DFT results

With DFT (PBEsol), we obtain for ordered In0.5Al0.5P (P3m1) an incompressibility of 76 GPa.
With GFN1-xTB (tight binding), we obtain for Rh (Fm-3m) a Hill shear modulus of 85.53 GPa, a Hill Young's modulus EH of 223.6 GPa, an elastic stiffness c11 of 297.8 GPa, an elastic stiffness c12 of 141.1 GPa, an elastic stiffness c44 of 90.70 GPa and a Poisson's ratio (Voigt–Reuss–Hill average) of 0.307. Experiment gives Rh (Fm-3m) a shear modulus of 147 GPa (fcc, 298 K, annealed), a Young's modulus of 379 GPa (fcc), a C11 of 412.6 GPa (single crystal, 300 K), a C12 of 194 GPa (single crystal), a C44 of 184 GPa (single crystal) and a Poisson's ratio of 0.26 (fcc, 293 K).
Calculations on CaAuNiP2 (I-4m2) with BLYP yield a V/N of 18.0 Å3/atom.
Calculations on HfRhSi (P-62m) (at the lattice parameters of HfRhGe) with DFT (PBEsol) yield a calculated electronic band gap of 0.00 eV.
Calculations on Tl2MgZnH6 (Fm-3m) ((110)-plane biaxial strain: +1.6%) with PET-MAD-S 1.6 (machine-learned potential) yield a strain energy of 1.942 meV per atom and an average in-plane normal stress (+ tensile, − compressive) of 1.512 GPa.
With DFT (PBEsol), we obtain for BaSrRu2O6 (Amm2) (+4.5% [001]/[010] shear strain) a near-Fermi-level density of states (DOS, window half-width ≈ 0.2 eV) of 0.601 states/eV per atom, a strain energy of 6.109 meV per atom and a τ_shear of 3.408 GPa.
With r2SCAN meta-GGA, we obtain for AgMgAuSn (F-43m) (at 4.5 GPa) a V/N of 18.4 Å3/atom.
With DFT (PBE), we obtain for Dy4Co3Ga16 (P4/mmm) a unit-cell edge length a of 6.026 angstrom and a c-axis lattice parameter of 11.11 angstrom.
Calculations on a two-dimensional structure of In3Al2GaSe6 with DFT (PBEsol) yield an electron effective mass of 0.19 m_e.
With PET-MAD-S 1.6 (machine-learned potential), we obtain for BaGa2H2 (P-3m1) (+3% uniaxial strain along [0001]) a V/N of 17.8 Å3/atom. In the lab, unstrained BaGa2H2 (P-3m1) shows a volume of 17.40 Å³/atom (diffraction).
Calculations on TiPN3 (Amm2) with AM05 yield a Debye temperature from elastic wave velocities of 653.6 K.
With DFT (PBE), we obtain for Ga3AlPAs3 (Amm2) (-1.6% uniaxial deformation along [010]) a first-shell Al bond distance (max.) of 2.456 angstrom and a ⟨ε⊥⟩ of 0.355 %.
Calculations on LaSi2TaO8 (I-4m2) with SevenNet-l3i5 (machine-learned potential) yield a V/N of 12.0 Å3/atom.
With r2SCAN meta-GGA, we obtain for ZnSc2O4 (Fd-3m) a directionally averaged hole effective mass (harmonic mean) of 1.004 m_e, a Hill shear modulus of 80.06 GPa, a Hill Young's modulus EH of 206.7 GPa, an elastic stiffness c11 of 247.1 GPa and an elastic stiffness c12 of 123.6 GPa.
With PW91, we obtain for MgZn2O3 (P63mc) (under 3 GPa) a directionally averaged hole effective mass (harmonic mean) of 0.709 m_e.
With PBE+D3(BJ), we obtain for Cu3Au-type Ag3Au (remark: doubtful) an average band velocity magnitude at EF of 10.93 10⁵ m/s.
With DFT (PBE), we obtain for ordered Ga1.5Al0.5O3 (R3) a calculated direct band gap of 3.165 eV. Experimentally, Ga1.5Al0.5O3 (alloy, monoclinic beta, C2/m) has a band gap of 5.15 eV (film, XPS energy loss onset).
Calculations on Ti3TaNb2C6 (P2/m) with DFT (PBEsol) yield a V/N of 10.5 Å3/atom.
With LDA (VWN), we obtain for Hf2Pt3Se10 (P-3m1) a near-Fermi-level density of states (DOS, window half-width ≈ 0.4 eV) of 0.194 states/eV per atom.
With PET-OMAD-S (machine-learned potential), we obtain for orthorhombic magnesium silicon nitride (Pna21) ((010)-plane biaxial strain: +1%) a V/N of 10.8 Å3/atom.
Calculations on W2MoS9 (Cmmm) with PET-OMAD-S (machine-learned potential) yield a minimum optical phonon frequency ω_min at the Γ point (imaginary modes negative) of -122.6 cm⁻¹.
Calculations on Sc2GaAlO6 (R3) with DFT (PBEsol) yield a V/N of 10.2 Å3/atom.
With PBE+U, we obtain for titanium orthosilicate (I-4) (remark: doubtful) an electron effective mass of 6.09 m_e.
Calculations on wurtzite copper(I) chloride with PBE+D3(BJ) yield a calculated direct band gap of 0.648 eV. As measured, CuCl (F-43m) has a band gap of 3.4 eV (4 K).
With DFT (PBEsol), we obtain for MnCo7 (P4/mmm) a heat of formation of 0.06 eV/atom.
With PBEsol0, we obtain for cubic CsGeBr3 (Pm-3m) a calculated electronic band gap of 2.11 eV.
Calculations on ZrAg (Pm-3m) with DFT-LDA yield a V/N of 19.0 Å3/atom. In the lab, ZrAg (P4/nmm) shows a volume of 19.85 Å³/atom (diffraction).
With DFT (PBEsol), we obtain for TiTaAl6 (Cmmm) a heat of formation of -0.37 eV/atom.
With DFT (PBEsol), we obtain for ordered Sn0.5Si0.5C (R3m) ((0001)-plane biaxial strain: +1.6%) a V/N of 13.4 Å3/atom.
Calculations on Ti2TaW3Al10 (P4mm) with DFT (PBEsol) (remark: doubtful: it includes the strain energy of another functional's geometry) yield a heat of formation of -0.19 eV/atom.
With DFT (PBEsol), we obtain for CaHfTa2O8 (P2) (-2.4% uniaxial deformation along [001]) (remark: doubtful) a directionally averaged hole effective mass (harmonic mean) of 2.371 m_e.
With SCAN, we obtain for Y2Sc3GaN6 (Cm) a directionally averaged hole effective mass (harmonic mean) of 0.548 m_e.